DFT results

H2TaNbO6 (#155)
functional: SevenNet-0 (machine-learned potential)
softest optical mode frequency at q = 0 (negative if unstable): -1667 cm-1

GeGa2Te4 (#166), +3% [0001] uniaxial strain, lateral dimensions fixed
functional: optB86b-vdW
calculated electronic band gap: 0.0 eV

GaBP2 (#160)
functional: PBE
ΔEf: -0.1 eV/atom

HfZrN2 (P-6m2)
functional: LAK
V/N: 12 Å^3/atom

InAuS3 (#9), (001) in-plane biaxial strain of +0.75%
functional: PBEsol
E_strained − E_unstrained: 0.150 meV per atom
mean in-plane normal stress in the tension-positive convention: 0.346 GPa

Sb2Se3 (Pnma), -1.5% uniaxial strain along [010]
functional: PBE+D3(BJ)
calculated minimum direct band gap: 0.835 eV
measured: unstrained Sb2Se3 (orthorhombic, Pnma): smallest direct gap 1.17 eV (298 K)

hexagonal cadmium telluride, input structure: wurtzite (B4)
functional: r2SCAN
single-crystal elastic constant C33: 70.57 GPa
single-crystal elastic constant C44: 11.40 GPa
Voigt-Reuss-Hill Poisson ratio ν_VRH: 0.349
speed of sound (longitudinal, polycrystalline): 3.220 km s⁻¹
transverse acoustic velocity vT in polycrystalline form: 1.550 km s⁻¹
Debye temperature (elastic): 158.2 K
measured: CdTe (F-43m): Poisson's ratio 0.4, longitudinal speed of sound 3.08 km/s; CdTe (cubic, F-43m): Debye temperature 162 K (300 K); CdTe (zincblende, F-43m): transverse speed of sound 1.7 km/s (300 K)

HfSiO4 (hafnium silicate) (#65), (001) in-plane biaxial strain of -2%
functional: WC
calculated electronic band gap: 1.9 eV
measured: unstrained HfSiO4 (amorphous): band gap 6.0 eV

MoP (molybdenum phosphide) (#194)
functional: LDA
remark: without LO-TO splitting
ω_max(Γ): 471 cm-1
measured: MoP (P-6m2): highest zone-centre phonon 409 cm⁻¹ (single crystal, Raman at room temperature)

rock-salt ZnO (Fm-3m), started as C2/c
functional: AM05
structural energy difference relative to the P42/mmc form: -201.8 meV per atom

CrNi3 (#166)
functional: PET-OMat-S (machine-learned potential)
ΔEf: 0.1 eV/atom

Sr2RuNbO6 (#87)
functional: PBEsol
V/N: 12 Å^3/atom

C15 CaPd2 (#227), 12 GPa
functional: r2SCAN
a-axis lattice constant: 7.449 Å
ρ_calc: 8.130 g/cm^3
average nearest-neighbor distance: 2.785 Å
distance from palladium to the closest atom in its first coordination shell: 2.633 Å
longest Pd–X distance (X = first-shell neighbor): 2.633 Å
dilatation ΔV/V: -8.772 %
measured: CaPd2 (C15, Fd-3m) at ambient pressure: a = 7.652 Å

ordered Mg0.5Cd0.5O (#123)
functional: PBE
calculated electronic band gap: 0.2 eV

InGa4AlN6 (Cm)
functional: GFN1-xTB (tight binding)
isotropic shear modulus μ (Hill approximation): 45.56 GPa
VRH Young's modulus: 117.6 GPa
Voigt-Reuss-Hill Poisson ratio ν_VRH: 0.291
Vickers hardness HV from an empirical formula: 6.880 GPa
speed of sound (longitudinal, polycrystalline): 5.463 km s⁻¹
transverse acoustic velocity vT in polycrystalline form: 2.967 km s⁻¹

InB2AlP4 (#38)
functional: r2SCAN
V/N: 17 Å^3/atom